Calculated properties

Crystal; Symmetry; lab value; Functional; Remark; Result
Li2MgO2; P-3m1, no. 164; -; DFT (r2SCAN); -; "shear elastic modulus 92.3 GPa; modulus of elasticity in tension 219 GPa"
beta-Na2S2; -; formation enthalpy = -398 kJ/mol, or -1.03 eV/atom (powder, 298.15 K, experimental value quoted from the National Bureau of Standards tables); hybrid DFT (HSE06); -; formation energy per atom -0.92 eV per atom
BeIn2S4; I-4, no. 82; -; DD-r²SCANH with spin-orbit coupling; -; offset of the lowest direct gap above the band gap computed with DD-r²SCANH 0.00 eV
TaTe2; Cm, no. 8; -; r²SCAN+rVV10; -; formation energy per atom -0.40 eV per atom
La2MgRu3; P63/mmc, no. 194; -; DFT (r2SCAN); the magnetic order is undecided; magnetization M 0.00 μB per atom
ScMn3FeIr5; I41md; -; DFT (r2SCAN); -; cell volume per atom 14.2 Å³ per atom
Sr4Ag2C6Se5; P321, no. 150; -; r²SCAN+rVV10; -; cell volume per atom 20.6 Å³ per atom
colquiriite-type LiSrFeF6; -; -; r²SCAN+U; the magnetic order is undecided; "max. atomic moment 4.10 μB; net magnetization 0.00 T; energy change from FM to the most stable non-FM ordering 0.0 meV per magnetic atom"